We ran r²SCAN+rVV10 on HfSb₂ (100) (P4/nmm, #129) and found that its E_vac − EF is 4.90 eV. We ran r²SCAN+rVV10 on Pb₇SeBr₁₂ (R3̄, #148) and found that its heat of formation is -0.96 eV atom⁻¹. We ran DFT-r2SCAN on Mg2SeS (P-4m2) and found that its bulk elastic modulus is 54 GPa. We ran anisotropic Eliashberg theory in r²SCAN on Y₂RhSi (Amm2, #38) and found that its anisotropic Eliashberg Tc (r2SCAN, with any spin-orbit correction) is 1.2 K. We ran DFT-r2SCAN on Sc₄Zn (C2/m, #12) and found that its heat of formation is -0.13 eV atom⁻¹. When ZrNb₂Pd₉ (I4/mmm, #139) is calculated with DFT-r2SCAN, the magnetization M is 0.00 μ_B/atom. We ran r²SCAN+rVV10 on Hf2CSe (P63/mmc) (wavelength: 633, thickness: 10) and found that its lowest plasma energy Ep over electric-field directions is 2.56 eV, its principal plasma energy ratio ħω_p,mid/ħω_p,max is 1, its R(633 nm) is 55 %, its localized surface plasmon resonance quality factor −ε1/ε2 at 633 nm is 0.21, its L* is 74 and its color coordinate a* is 3. When Hf₃MoZn₂ (P3̄m1, #164) is calculated with DFT-r2SCAN, the heat of formation is -0.21 eV atom⁻¹. We ran DFT-r2SCAN on MgGa₂SnN₄ (Pmn2₁, #31) (temperature: 300) and found that its r2SCAN Boltzmann-transport lattice thermal conductivity κl along the best-conducting direction at 300 K is 62.62 W m-1 K-1, its r2SCAN-BTE orientationally averaged lattice thermal conductivity at 300 K in the isotopically pure limit is 64.25 W m-1 K-1, its four-phonon scattering rate of heat-carrying phonons normalized to their total rate at 300 K (Boltzmann equation, r2SCAN functional) is 2.5 %, its thermal-conductivity-weighted median phonon mean free path at 300 K from r2SCAN BTE calculations is 418.7 nm, its phononic thermal conductivity κph parallel to the crystallographic a axis at 300 K from the BTE at the r2SCAN level is 57.47 W m-1 K-1 and its κph(300 K) parallel to b from the Peierls–Boltzmann equation at the r²SCAN level is 56.80 W m-1 K-1. We ran DFT-r2SCAN on BaLa₂O₂ (001) (I4/mmm, #139) and found that its specific surface energy is 0.39 J/m2. We ran r²SCANh on Sr₂TmBiO₆ (P2₁/c, #14) (remark: without LO-TO splitting) and found that its highest Γ-point phonon frequency is 700 1/cm. When TmTaSi (P4/nmm) is calculated with DFT-r2SCAN (remark: 4f moments left out), the magnetization M is 0.20 μ_B/atom. When Y2SiTe (R-3m) (temperature: 300, grain: 1) is calculated with r²SCAN+rVV10 (remark: without scattering by electrons; metallic, and in good metals electrons carry most of the heat; the lattice part leaves out scattering by electrons, so may be too high), the r2SCAN Boltzmann-transport lattice thermal conductivity κl along the best-conducting direction at 300 K is 15.93 W m-1 K-1, the r2SCAN-BTE orientationally averaged lattice thermal conductivity at 300 K in the isotopically pure limit is 16.00 W m-1 K-1, the phononic thermal conductivity κph parallel to the crystallographic a axis at 300 K from the BTE at the r2SCAN level is 14.69 W m-1 K-1, the κph(300 K) parallel to b from the Peierls–Boltzmann equation at the r²SCAN level is 14.69 W m-1 K-1 and the κph ∥ c (300 K, BTE, r2SCAN) is 15.93 W m-1 K-1. When orthorhombic CuGeO3 (Pmma) is calculated with r²SCAN+U+rVV10, the V/N is 11.6 Å3/atom. When CuGeO3 (Pmma) is measured, the volume is 11.98 Å³/atom (diffraction). We ran r²SCAN+U on double perovskite Sr₂NiWO₆ (100) (I4/m, #87) and found that its specific surface energy is 1.16 J/m2. When LaCuSe₂ (P2₁/c, #14) is calculated with DFT-r2SCAN, the r2SCAN Boltzmann-transport lattice thermal conductivity κl along the best-conducting direction at 300 K is 1.40 W m-1 K-1. We ran DFT-r2SCAN on CsCaInO₃ (Cmcm, #63) and found that its mass density is 4.57 g/cm^3 and its cohesive energy per atom is 4.33 eV atom⁻¹. We ran DFT-r2SCAN on CaGa4O7 (C2/c) and found that its phononic thermal conductivity κph parallel to the crystallographic a axis at 300 K from the BTE at the r2SCAN level is 6.02 W m-1 K-1, its κph(300 K) parallel to b from the Peierls–Boltzmann equation at the r²SCAN level is 6.07 W m-1 K-1, its κph ∥ c (300 K, BTE, r2SCAN) is 9.22 W m-1 K-1, its thermal-conductivity-weighted median phonon mean free path at 300 K from r2SCAN BTE calculations is 40.5 nm, its r2SCAN-BTE orientationally averaged lattice thermal conductivity at 300 K in the isotopically pure limit is 7.25 W m-1 K-1 and its four-phonon scattering rate of heat-carrying phonons normalized to their total rate at 300 K (Boltzmann equation, r2SCAN functional) is 8.7 %. We ran r²SCAN+D4 on CuHg₂BS₄ (I4̄, #82) and found that its V/N is 19.0 Å3/atom. When Mn₂FeTaO₆ (R3, #146) is calculated with DFT-r2SCAN, the bulk elastic modulus is 173 GPa. We ran DFT-r2SCAN on Zr₃ON (C2/m, #12) and found that its intrinsic resistivity at 300 K is 63.9 uOhm cm. When LiVOF₃ (P2₁, #4) is calculated with r²SCAN+U, the V/N is 11.6 Å3/atom. When the (11-23) surface of Hg4ZnSe5 (R3m) is calculated with r²SCAN+rVV10, the specific surface energy is 0.35 J/m2. We ran r²SCAN+DMFT at 600 K with a fixed double counting on alpha′-FeCo and found that its daylight transmittance of a 10 nm film of the metal from dynamical mean-field theory is 20 %, its Eg from paramagnetic DMFT optics is 0.0 eV, its ∫σ_DMFT(ω)dω/∫σ_band(ω)dω for ħω below 0.5 eV is 54 %, its α_DMFT(λ = 5000 nm) is 34.6 per μm, its reflectivity at 5000 nm (DMFT) is 87 % and its flat-surface solar absorptivity calculated by DMFT is 28.1 %. Measurements on FeCo (phase not stated) find a band gap of 0 eV (metallic, no gap). We ran DFT-r2SCAN on NaGeBO4 (I-4) and found that its mass density is 3.55 g/cm^3, its energy relative to competing phases is 6 meV per atom and its cohesive energy per atom is 5.40 eV atom⁻¹. We ran r²SCAN's bands fitted to HSE06's (with spin-orbit coupling) on ordered Mg₀.₅Cd₀.₅Se (P4̄m2, #115) and found that its HSE06+SOC band gap of the bands used is 2.31 eV. We ran DFT-r2SCAN on CuBe₂GaS₄ (I4̄, #82) and found that its V/N is 16.3 Å3/atom. When Li₃VO₄ (Pmn2₁, #31) is calculated with r²SCAN+rVV10, the bulk elastic modulus is 72 GPa. When LiAlTiO₄ (P4₃22, #95) is calculated with r²SCAN+U+rVV10, the bulk elastic modulus is 156 GPa. When Ti₂Nb₈Mo (C2/m, #12) is calculated with DFT-r2SCAN, the magnetization M is 0.00 μ_B/atom. When gamma-GaSe is calculated with r²SCAN with the gap of HSE06, with independent particles, the n_max at 1550 nm is 2.74. We ran r²SCAN+rVV10 on BaBiAs₂ (C2/m, #12) and found that its V/N is 30.5 Å3/atom.